First-principles data

When AlBSb2 in R3m (at 3 GPa) is calculated with GGA-PBEsol, the average DOS within approximately ±0.2 eV of the Fermi level is 0.104 states/eV per atom.

We ran GGA-PBEsol on ordered Zr0.8Ti0.2N in R-3m and found that its average DOS within approximately ±0.2 eV of the Fermi level is 0.344 states/eV per atom.

When MoVN2 in P4/mmm is calculated with r²SCAN (remark: doubtful), the average DOS within approximately ±0.2 eV of the Fermi level is 0.725 states/eV per atom.

We ran LDA on CsCl-type CoSi in Pm-3m and found that its average DOS within approximately ±0.2 eV of the Fermi level is 0.890 states/eV per atom, its spin polarization P close to the Fermi level is -51.74 %, its maximum spin magnetic moment on a single atom is 0.437 μ_B and its relative energy vs. the P213 polymorph is 215.4 meV/atom.

When a two-dimensional (2D) nanosheet of GaSbTe3 is calculated with r²SCAN, the average DOS within approximately ±0.2 eV of the Fermi level is 0.381 states/eV per atom.

When CuSnAl2S5 in P3m1 (on the lattice of CuGeAl2S5) is calculated with rev-vdW-DF2, the average DOS within approximately ±0.2 eV of the Fermi level is 0.322 states/eV per atom.

We ran GGA-PBE on FeCoB2 in Amm2 and found that its average DOS within approximately ±0.2 eV of the Fermi level is 0.630 states/eV per atom, its Fermi-surface average of vF is 2.048 10⁵ m/s, its spin polarization P close to the Fermi level is -31.03 % and its maximum spin magnetic moment on a single atom is 0.989 μ_B.

We ran GGA-PBEsol on Pt2Ge in P63/mmc (at 3 GPa) and found that its average DOS within approximately ±0.2 eV of the Fermi level is 0.556 states/eV per atom.

We ran r2SCAN+rVV10 on PtGe in R-3m and found that its average DOS within approximately ±0.2 eV of the Fermi level is 0.413 states/eV per atom and its Fermi-surface average of vF is 3.122 10⁵ m/s.

When TiCoPtAl in Pmmm (-0.8% biaxial strain in the (001) plane) is calculated with GGA-PBE, the average DOS within approximately ±0.2 eV of the Fermi level is 0.734 states/eV per atom, the Fermi-surface average of vF is 3.117 10⁵ m/s, the spin polarization P close to the Fermi level is 25.31 %, the maximum spin magnetic moment on a single atom is 0.888 μ_B, the E_strain is 1.988 meV/atom and the average in-plane stress (tensile positive) is -2.378 GPa.

We ran GGA-PBE on MgCNi3 in Pm-3m (at 6 GPa) and found that its average DOS within approximately ±0.2 eV of the Fermi level is 0.862 states/eV per atom, its Drude plasma energy ħω_p averaged over directions is 3.365 eV and its direction-averaged ρλ is 11.12 10⁻¹⁶ Ω m². Experimentally, MgCNi3 (Pm-3m) at ambient pressure has a plasma energy of 2.11 eV (polycrystal, 300 K, Drude-Lorentz fit to infrared conductivity).

When Ag2CoGeO4 in P-3m1 is calculated with r2SCAN+rVV10, the average DOS within approximately ±0.2 eV of the Fermi level is 0.303 states/eV per atom.